Measurements on Sn (I41/amd) find a shear modulus of 18 GPa (β), a Young's modulus of 44.3 GPa (298 K), a C11 of 73.4 GPa (β (body-centered tetragonal)) and a C12 of 61.56 GPa (white tin, single crystal, 288 K). r2SCAN gives beta-Sn (I4_1/amd, no. 141) a DOS within ~0.2 eV of E_F of 0.447 states/eV per atom, a mean Fermi velocity ⟨v_F⟩ of 13.26 10⁵ m/s, a Voigt–Reuss–Hill shear modulus of 22.67 GPa, a Young's modulus E in the Hill approximation of 59.75 GPa, a single-crystal elastic constant C11 of 77.68 GPa and a single-crystal elastic constant C12 of 56.42 GPa.

Experiment gives unstrained BN (F-43m) a volume of 5.91 Å³/atom (diffraction). rev-vdW-DF2 predicts that BN (P-6m2, no. 187) (biaxial ε_∥ = +1.5%, (0001) plane) has a V/N of 9 Å³/atom.

r2SCAN predicts that W2Ta3C5 (I4/mmm, no. 139) (at 6 GPa) has a DOS within ~0.2 eV of E_F of 0.314 states/eV per atom.

PBE predicts that ordered Ga0.5In0.5As0.5Sb0.5 (Pmm2, no. 25) ([010] axis strained by +2%, remaining dimensions unchanged) has a ΔE vs. the undeformed cell of 3.080 meV atom⁻¹ and an applied uniaxial stress (σ > 0 for tension) of 1.682 GPa.

vdW-DF-C09 predicts that ordered Hf0.25Zr0.25Ti0.5Si (Pmmm, no. 47) (at 6 GPa) has a DOS within ~0.2 eV of E_F of 0.490 states/eV per atom.

SevenNet-0 (machine-learned potential) predicts that Al2Ga2SiO8 (C2/m) has a Voigt–Reuss–Hill shear modulus of 90.32 GPa, a Young's modulus E in the Hill approximation of 230.4 GPa, a ν_VRH of 0.276, a longitudinal wave speed c_L in a polycrystal of 8.168 km/s, a polycrystalline transverse sound velocity of 4.546 km/s and a Debye characteristic temperature from elastic data of 694.6 K.

rev-vdW-DF2 gives 2H-WTe2 (P6_3/mmc, no. 194) ((0001) plane strained biaxially by +2.4%, remaining dimensions unchanged) an average in-plane stress (tensile positive) of 3.474 GPa.

Experiment gives unstrained KCaCO3F (P-6m2) a = 5.101, c = 4.455 Å (295 K, diffraction). r2SCAN predicts that KCaCO3F (P-6m2) (-2% biaxial strain in the (0001) plane) has a cell parameter a of 4.984 Å, a unit-cell edge length c of 4.512 Å, a theoretical density of 2.706 g/cm3, an average nearest-neighbor distance of 1.774 Å, a shortest K nearest-neighbour distance of 2.760 Å and a maximum first-shell bond length around potassium of 2.878 Å.

Measurements on ZnTe (F-43m) find a band gap of 2.26 eV (298 K). LAK predicts that ZnTe (P63mc) has a computed band gap of 1.9 eV.

rev-vdW-DF2 predicts that Pb2Bi2Se5 (P-3m1) (-2% biaxial strain in the (0001) plane) has a V/N of 29 Å³/atom.

Experiment gives unstrained AlSb (F-43m) a shear modulus of 32.5 GPa (isotropic average), a Young's modulus of 83 GPa (polycrystal, 298 K) and a C12 of 43.41 GPa (single crystal, 298 K). Experiment gives unstrained AlSb (sphalerite, F-43m) a C44 of 41.55 GPa (300 K, ultrasonic wave propagation). Experiment gives unstrained AlSb (zinc blende, F-43m) a C11 of 87.69 GPa (300 K). PBEsol gives zinc blende AlSb (at the lattice parameters of GaSb) a Voigt–Reuss–Hill shear modulus of 29.14 GPa, a Young's modulus E in the Hill approximation of 75.10 GPa, a single-crystal elastic constant C11 of 85.81 GPa, a single-crystal elastic constant C12 of 45.91 GPa and a single-crystal elastic constant C44 of 37.56 GPa.

PET-OMAD-S (machine-learned potential) predicts that ZnHgSiS4 (I-4, no. 82) (at the lattice parameters of HgZnSiSe4) has a single-crystal elastic constant C44 of 26.59 GPa.

PBEsol gives Mn4MgO8 (R-3m, no. 166) a V/N of 10 Å³/atom.

In experiments on unstrained Si (Fd-3m), the highest zone-centre phonon is 523 cm⁻¹ (298 K, Raman scattering). SCC-DFTB (tight binding) gives BC8 Si (biaxial ε_∥ = +1%, (001) plane) (remark: without LO-TO splitting) a highest phonon wavenumber at q = 0 (without LO–TO splitting) of 462 cm-1.

PBE predicts that SnCaO3 (Pm-3m, no. 221) (at the lattice parameters of CaTiO3) has an average nearest-neighbor distance of 2.101 Å and a ⟨d_NN⟩ (Sn site, 6-fold coordination) of 1.940 Å.

HSE06 predicts that NiScSb (F-43m, no. 216) (at the lattice parameters of LuNiSb) has a net magnetic moment μ of 0.0 Bohr magnetons per atom.

WC predicts that MoK2Cl6 (Fm-3m, no. 225) has a net magnetic moment μ of 0.2 Bohr magnetons per atom.

MACE-MPA-0 (machine-learned potential) predicts that HfSc2MgO6 (P-3m1, no. 164) (remark: doubtful: it relaxed to a cell whose proportions differ from the given one's by over 8%) has a K_0 of 117 GPa.

PBE predicts that Al4NiTi10Sb (I422, no. 97) has a net magnetic moment μ of 0.0 Bohr magnetons per atom.

PBE predicts that ordered W0.25Mo0.75Te2 (Imm2, no. 44) (remark: doubtful) has a harmonic average of the effective mass of holes over crystal directions of 1.446 m0.

MACE-MPA-0+D3(BJ) (machine-learned potential) gives ReCsS4 (I4_1/amd, no. 141) a lowest zone-center optical phonon frequency (negative if imaginary) of -36.63 cm-1.

r2SCAN gives Cu3ScSe3 (R-3, no. 148) (at 15 GPa) a V/N of 16 Å³/atom.

PET-OMAD-S (machine-learned potential) gives ordered Ge0.1Si0.9 (R3m, no. 160) (+1.6% uniaxial strain parallel to [0001]) a ΔE vs. the undeformed cell of 2.423 meV atom⁻¹ and an applied uniaxial stress (σ > 0 for tension) of 2.378 GPa.

PBEsol predicts that Fe4YLa3O12 (Im-3m, no. 229) has an E_f of -2.5 eV per atom.

PET-OMat-S+D3(BJ) (machine-learned potential) gives ordered In0.5Ga0.5Sb (P3m1, no. 156) (biaxial ε_∥ = +2%, (0001) plane) a V/N of 33 Å³/atom.

Measurements on Si3N4 (phase not stated) find a static permittivity of 7 (298 K). PBE gives willemite-II Si3N4 a static k value of 9.

PET-OMat-S (machine-learned potential) predicts that TlAgTiMg (F-43m, no. 216) (at the lattice parameters of MgHfAgTl) (remark: without LO-TO splitting) has a highest phonon wavenumber at q = 0 (without LO–TO splitting) of 182 cm-1.

SevenNet-l3i5 (machine-learned potential) gives Ni7AuIn4 (P2/m) (+3% shear strain between [100] and [010]) a ΔE vs. the undeformed cell of 0.632 meV atom⁻¹ and a τ of 0.467 GPa.

SevenNet-l3i5 (machine-learned potential) predicts that NbTiCa2O6 (P4/mmm, no. 123) (remark: without LO-TO splitting) has a highest phonon wavenumber at q = 0 (without LO–TO splitting) of 639 cm-1.

In the lab, unstrained WSe2 (P63/mmc) shows a volume of 20.15 Å³/atom (diffraction). PBE+D3(BJ) predicts that 2H-WSe2 (P6_3/mmc, no. 194) (biaxial ε_∥ = +3%, (0001) plane) has a V/N of 21 Å³/atom.

MACE-MPA-0+D3(BJ) (machine-learned potential) gives ordered Zr0.5Ti0.5SSe (P3m1, no. 156) (biaxial ε_∥ = -4.5%, (0001) plane) (remark: without LO-TO splitting) a highest phonon wavenumber at q = 0 (without LO–TO splitting) of 350 cm-1.

SevenNet-l3i5 (machine-learned potential) gives anatase HfO2 (I41/amd) an energy relative to the P21/c phase of -2.15 meV atom⁻¹.